Simulation summary

CuBr-IV in P4/nmm by PBE+D3(BJ) (remark: without LO-TO splitting) → top zone-centre optical mode 174 1/cm [experimental value: CuBr (F-43m): highest zone-centre phonon = 135 cm⁻¹ (77 K, inelastic neutron scattering)]
monoclinic ZrSi5C2Ge4 in #8 by PET-OMat-S (machine-learned potential) (remark: without LO-TO splitting) → top zone-centre optical mode 653 1/cm
monoclinic ordered Sn0.25Si0.5Ge0.25O2 in #5, uniaxial strain ε = +3.6% along [010] by GGA-PBEsol (remark: without LO-TO splitting) → top zone-centre optical mode 1071 1/cm
NiAs-type platinum monobismuthide in #194 by PET-OMat-S (machine-learned potential) (remark: without LO-TO splitting) → top zone-centre optical mode 155 1/cm
niobium(IV) sulfide, atomically thin sheet, biaxially strained in plane by +3% by GFN1-xTB (tight binding) (remark: without LO-TO splitting) → top zone-centre optical mode 312 1/cm
dhcp aluminium in #194, +3% (0001) biaxial strain, out-of-plane dimension fixed by revPBE (remark: without LO-TO splitting) → top zone-centre optical mode 299 1/cm
tetragonal tin(IV) oxide in #137, at the lattice parameters of ZrO2 by PBEsol+SOC (remark: without LO-TO splitting) → top zone-centre optical mode 691 1/cm [experimental value: unstrained SnO2 (rutile, P42/mnm): highest zone-centre phonon = 776 cm⁻¹ (single crystal, B2g, Raman)]
gamma-titanium monohydride in #131, under biaxial strain of +2.4% in the (001) plane by WC (remark: without LO-TO splitting) → top zone-centre optical mode 1432 1/cm
monoclinic NiP2 in C2/c, +1.6% biaxial strain in the (100) plane, other dimensions held by GGA-PBEsol (remark: without LO-TO splitting) → top zone-centre optical mode 431 1/cm
tetragonal BaMg2Pb in #123 by PET-MAD-S 1.6 (machine-learned potential) (remark: without LO-TO splitting) → top zone-centre optical mode 204 1/cm
tetragonal Ca2BiVO6 in #87 by PET-OMat-S (machine-learned potential) (remark: without LO-TO splitting) → top zone-centre optical mode 734 1/cm
cubic ordered ZnTe0.75Se0.25 in #221 by SevenNet-0 (machine-learned potential) (remark: without LO-TO splitting) → top zone-centre optical mode 133 1/cm
Li3Bi in Fm-3m, on the lattice of Li3Zn by GGA-PBEsol (remark: without LO-TO splitting) → top zone-centre optical mode 381 1/cm
orthorhombic CsPbSnI5 in #69 by MACE-MPA-0 (machine-learned potential) (remark: without LO-TO splitting) → top zone-centre optical mode 132 1/cm
hexagonal La2O3 in P-3m1 by WC (remark: without LO-TO splitting) → top zone-centre optical mode 441 1/cm [experimental value: highest zone-centre phonon = 408 cm⁻¹ (single crystal, Raman spectroscopy)]
rhombohedral Cr3PO7 in #160 by MACE-MPA-0 (machine-learned potential) (remark: without LO-TO splitting) → top zone-centre optical mode 1032 1/cm
VMn2 in P-3m1 by PET-OMat-S (machine-learned potential) (remark: without LO-TO splitting) → top zone-centre optical mode 301 1/cm
TiSnO in P3m1 by MACE-MPA-0 (machine-learned potential) (remark: doubtful: it relaxed to a cell whose proportions differ from the given one's by over 8%; without LO-TO splitting) → top zone-centre optical mode 537 1/cm
trigonal Ge5Si in #156, under 1.5 GPa pressure by Tersoff (force field) (remark: without LO-TO splitting) → top zone-centre optical mode 435 1/cm
cubic ordered Mg0.75Cd0.25 in #221, uniaxial strain ε = +1.6% along [001] by GGA-PBEsol (remark: without LO-TO splitting) → top zone-centre optical mode 253 1/cm
cubic cesium silicofluoride in #225, under 5 GPa pressure by GGA-PBEsol (remark: without LO-TO splitting) → top zone-centre optical mode 724 1/cm
rhombohedral MnSb2FeO6 in #146 by SevenNet-l3i5 (machine-learned potential) (remark: without LO-TO splitting) → top zone-centre optical mode 586 1/cm
PbHfO3 in Pm-3m, on the lattice of PbTiO3 by GGA-PBE (remark: without LO-TO splitting) → top zone-centre optical mode 782 1/cm
orthorhombic ordered Ge0.5Si0.5O2 in #31, sheared by +1.5% between the [001] and [100] axes by rigid-ion Morse (force field) (remark: without LO-TO splitting) → top zone-centre optical mode 1003 1/cm